At the PET-MAD-S 1.6 (machine-learned potential) level, NbZn<sub>2</sub>Al [P4/mmm, tetragonal] shows an E<sub>form</sub> of -0.34 eV per atom.
At the LDA level, Ti2CuAl [Pmmm] (remark: doubtful: it includes the strain energy of another functional's geometry) shows an E<sub>form</sub> of -0.24 eV per atom.
At the rVV10 level, C<sub>8</sub>H<sub>5</sub>ClN<sub>4</sub> [P-1, triclinic] (remark: doubtful: the cell isn't fully relaxed) shows an E<sub>form</sub> of -0.02 eV per atom.
According to PET-OMAD-S (machine-learned potential), SnZn<sub>5</sub>SeTe<sub>5</sub> [Cm, monoclinic] has an E<sub>form</sub> of -0.26 eV per atom.
According to rVV10, MoW<sub>3</sub>Te<sub>8</sub> [P-1, triclinic] has an E<sub>form</sub> of -0.05 eV per atom.
At the r2SCAN+SOC level, Nb<sub>10</sub>Si<sub>7</sub> [P-31m, trigonal] shows an E<sub>form</sub> of -0.67 eV per atom.
At the LDA level, Y<sub>3</sub>AsS [P2<sub>1</sub>/m, monoclinic] (remark: doubtful: it includes the strain energy of another functional's geometry) shows an E<sub>form</sub> of -1.52 eV per atom.
According to SCAN, V<sub>4</sub>C<sub>2</sub>SnPb [P-6m2, hexagonal] (remark: doubtful: it includes the strain energy of another functional's geometry) has an E<sub>form</sub> of -0.34 eV per atom.
At the rev-vdW-DF2 level, CaSnZn2O4 [Imm2] shows an E<sub>form</sub> of -1.66 eV per atom.
According to PBEsol, Cu<sub>3</sub>VS<sub>4</sub> [I-42m, tetragonal] has an E<sub>form</sub> of -0.52 eV per atom.
According to PET-OMat-S (machine-learned potential), Fe<sub>3</sub>Pt<sub>4</sub>In [Pmmm, orthorhombic] has an E<sub>form</sub> of -0.25 eV per atom.
According to AM05, Sc5Al3 [P4/mmm] (remark: doubtful: it includes the strain energy of another functional's geometry) has an E<sub>form</sub> of -0.36 eV per atom.
According to revTPSS, Hf<sub>7</sub>AlN<sub>2</sub> [Fm-3m, cubic] (remark: doubtful: it includes the strain energy of another functional's geometry) has an E<sub>form</sub> of -0.81 eV per atom.
According to r2SCAN, SnGeSe2 [P4/mmm] has an E<sub>form</sub> of -0.23 eV per atom.
According to PBEsol, Au<sub>3</sub>Cu<sub>7</sub> [C2/m, monoclinic] has an E<sub>form</sub> of -0.04 eV per atom.
According to PBEsol, YSn<sub>2</sub> [P6/mmm, hexagonal] has an E<sub>form</sub> of -0.45 eV per atom. Measurements on YSn2 (Cmcm) find a formation enthalpy of -194.5 kJ/mol (direct isoperibol calorimetry).
At the r2SCAN level, ditungsten nitride [P4<sub>2</sub>/mnm, tetragonal] shows an E<sub>form</sub> of 0.02 eV per atom. Measurements on W2N (Fm-3m) find a formation enthalpy of -71.9 kJ/mol.
According to r2SCAN, AgInSb [I4mm] has an E<sub>form</sub> of 0.15 eV per atom.
According to LDA, RbNa<sub>3</sub>Ga<sub>4</sub>H<sub>4</sub> [Pm, monoclinic] (remark: doubtful: it includes the strain energy of another functional's geometry) has an E<sub>form</sub> of -0.18 eV per atom.
According to vdW-DF, NbSn<sub>2</sub>S<sub>6</sub> [P-31m, trigonal] has an E<sub>form</sub> of -0.78 eV per atom.
At the SCAN level, TaNbSe5 [C2/m] (remark: doubtful: it includes the strain energy of another functional's geometry) shows an E<sub>form</sub> of -0.41 eV per atom.
According to r2SCAN, Pd<sub>3</sub>Au<sub>2</sub>AgPb<sub>2</sub> [Amm2, orthorhombic] has an E<sub>form</sub> of -0.11 eV per atom.
At the PBEsol level, Ba<sub>2</sub>CuO<sub>2</sub>Cl<sub>2</sub> [I4/mmm, tetragonal] shows an E<sub>form</sub> of -2.16 eV per atom.
At the SevenNet-0 (machine-learned potential) level, ZrSi6C3Ge4 [Cm] (remark: doubtful: it relaxed to a cell whose proportions differ from the given one's by over 8%) shows an E<sub>form</sub> of 0.00 eV per atom.